crystal	space group	case	lab value	functional	remark	atomic volume [A^3/atom]
Au2Ag3	P2/m	-	-	DFT (PBEsol)	-	16.7
monoclinic SbNS₂F₆	C2/m, No. 12	external pressure of 4 GPa	-	rev-vdW-DF2	-	14.4
orthorhombic VPdPt	Fddd, No. 70	-	-	DFT (PBEsol)	-	14.0
HfPd2In	P4/mmm	-0.75% uniaxial strain along [100]	-	DFT-LDA	-	17.2
triclinic PbCd₂ZnSe₄	P1, No. 1	-	-	PET-OMAD-S+D3(BJ) (machine-learned potential)	-	25.4
monoclinic CaClI	C2/m, No. 12	-	-	PBEsol+D3(BJ)	-	31.1
tetragonal Rb₂MgH₄	I4/mmm, No. 139	-	-	DFT (PBEsol)	-	16.9
Cd4Sn4PNAs6	P1	-	-	SevenNet-0+D3(BJ) (machine-learned potential)	-	26.0
trigonal Li₁₄P₂N₆O₃	P3̄, No. 147	(0001) in-plane biaxial strain of +1.2%	-	r2SCAN meta-GGA	-	8.9
cubic Ba₃SiO	Pm3̄m, No. 221	-	-	rMS-RPBEl	-	31.5
cubic CoAg₇	Fm3̄m, No. 225	-	-	rVV10	not the ground state	17.5
orthorhombic Sb₂SeO₆	Ccce, No. 68	-	-	DFT (PBEsol)	-	13.0
TiCoPtCu	Pmmm	at 6 GPa	-	r²SCAN+SOC	-	12.5
orthorhombic C₅H₅NO₃	Pnma, No. 62	-	volume 10.29 Å³/atom (293 K, diffraction)	r²SCAN+D3(BJ)	-	9.5
cubic DyPd₂Pb	Fm3̄m, No. 225	-	-	DFT (PBEsol)	-	19.5
Sc4SbTe4	C2/m	+2% uniaxial strain along [001]	-	PET-OMAD-S (machine-learned potential)	-	27.0
ZnN6	C2	+0.8% biaxial strain in the (010) plane	-	HSE06 hybrid DFT	-	15.0
orthorhombic KCO₂H	Cmcm, No. 63	(100) in-plane biaxial strain of -2%	-	r2SCAN meta-GGA	-	13.3
Ge3S4Te2	P-3m1	-	-	r²SCAN+rVV10	-	22.1
trigonal WMo₂S₂Te₄	P3m1, No. 156	+2% uniaxial strain parallel to [112̄0]	-	PET-OMAD-S+D3(BJ) (machine-learned potential)	-	21.5
Ti2Ta2N3	I4/mmm	-	-	r2SCAN meta-GGA	-	11.3
orthorhombic ordered YNi₄Si₀.₅Ge₀.₅	Immm, No. 71	-	-	r2SCAN meta-GGA	-	13.5
tetragonal cadmium metaborate	I4/m, No. 87	-2.4% uniaxial strain parallel to [001]	-	MACE-MPA-0 (machine-learned potential)	-	10.7
rhombohedral FrK₂Cu₃Sb₂	R3̄m, No. 166	-	-	DFT (PBEsol)	-	29.2